Calculated properties

compound; space group; system; theory; remark; result; experiment
BiSbSe₃; C2; -; PBEsol; -; "calculated density 7.001 g/cm^3; average nearest-neighbor distance ⟨d_NN⟩ 2.711 angstrom; lattice constant a 10.38 angstrom; b-axis lattice constant 7.547 angstrom; unit cell dimension c 7.202 angstrom; lattice parameter β (conventional cell) 107.3 °"; -
Cu₂Mn₂AsP; P4mm; -; PW91; not the ground state; net magnetization 0.81 μB per atom; -
Mn4P; Pm-3m; -; PET-OMat-S (machine-learned potential); "not the ground state; without LO-TO splitting"; highest-frequency Γ mode without LO–TO splitting 533 cm-1; -
Cd₂SeS; R3m; -; SevenNet-0 (machine-learned potential); -; mean atomic volume 28.1 Å3/atom; -
Sn2S3Se; P3m1; +1% biaxial strain in the (0001) plane; PBE+D3(BJ); -; average electron effective mass 0.35 m0; -
Zn4S3Te; Cm; -3% biaxial strain in the (001) plane, other dimensions held; PBEsol; doubtful; m_h* (harmonic average over directions) 0.334 m0; -
Mn₆In₂CN; P4/mmm; -; PET-OMat-S (machine-learned potential); -; elastic stiffness coefficient c44 43.38 GPa; -
n = 2 Ruddlesden–Popper Sr₃Ti₂O₇; -; uniaxial strain ∥ [110]: -1.6%; rigid-ion Morse (force field); -; mean atomic volume 13.0 Å3/atom; unstrained Sr3Ti2O7 (I4/mmm): volume 12.92 Å³/atom (diffraction)
Zn₂CdGa₂GeO₈; Cm; uniaxial strain ∥ [010]: -1.5%; PET-MAD-S 1.6 (machine-learned potential); -; mean atomic volume 11.1 Å3/atom; -
InAlN2; P3m1; -; PW91; -; mean atomic volume 13.5 Å3/atom; -
Ru₂Co₄InAl; R-3m; -; MACE-MPA-0 (machine-learned potential); -; frequency of the lowest Γ-point optical mode (negative values denote imaginary frequencies) 76.19 cm-1; -
CdHgBe₃Se₅; Imm2; uniaxial strain ∥ [100]: -1.2%; vdW-DF2; -; m_h* (harmonic average over directions) 0.335 m0; -